DFT results

At the PET-MAD-S 1.6 (machine-learned potential) level, Ba4 Po1 Te3 in Pm-3m ((001) plane strained biaxially by +0.8%) shows a volume per atom of 45 Å³/atom. At the DFT-r2SCAN level, Ge1 Si5 in Imm2 shows a volume per atom of 20 Å³/atom. At the MS1 level, Ba1 Ga1 Pd1 Sr1 in R3m (at p = 2 GPa) shows a volume per atom of 34 Å³/atom. According to DFT-r2SCAN, CaMg2Al2 in I4/mmm has a volume per atom of 24 Å³/atom. At the PET-OMat-S+D3(BJ) (machine-learned potential) level, CuSiO<sub>3</sub> (copper(II) metasilicate) in Pmma (ε_[010] = -3%, uniaxial) (remark: not the ground state) shows a volume per atom of 11 Å³/atom. Experiment gives unstrained CuSiO3 (R-3) a volume of 15.50 Å³/atom (diffraction). At the DFT-r2SCAN level, ZnTe in P6422 shows a volume per atom of 26 Å³/atom. In experiments on ZnTe (F-43m), the volume is 28.22 Å³/atom (diffraction). At the DFT (LDA) level, Cu5 Si1 Sn1 in P4/mmm shows a volume per atom of 13 Å³/atom. According to r2SCAN+D3(BJ)-ATM+SOC, S1 Te1 Zn2 in P3m1 has a volume per atom of 24 Å³/atom. At the DFT-HSE06 level, B4 P3 Sb1 in P3m1 shows a volume per atom of 13 Å³/atom. At the r2SCAN+D4 level, Al1 Ca1 Ga3 in I4mm shows a volume per atom of 20 Å³/atom. According to SevenNet-0 (machine-learned potential), Cs4 F1 H3 in I4/mmm has a volume per atom of 33 Å³/atom. At the mBEEF level, Cr3Si-type Nb<sub>3</sub>Si ((001) plane strained biaxially by +2%) shows a volume per atom of 17 Å³/atom. When unstrained Nb3Si (Pm-3m) is measured, the volume is 18.79 Å³/atom (diffraction). According to PBEsol+D3(BJ), F6 N1 S2 Sb1 in C2/m (at p = 3 GPa) has a volume per atom of 14 Å³/atom. At the DFT (LDA) level, Ca1 O6 Sc2 Sn1 in R3 shows a volume per atom of 12 Å³/atom. According to DFT-PBEsol, Al3 Ga2 N5 in Imm2 (at p = 20 GPa) has a volume per atom of 10 Å³/atom. At the DFT-r2SCAN level, O3 Sr1 in Aea2 shows a volume per atom of 14 Å³/atom.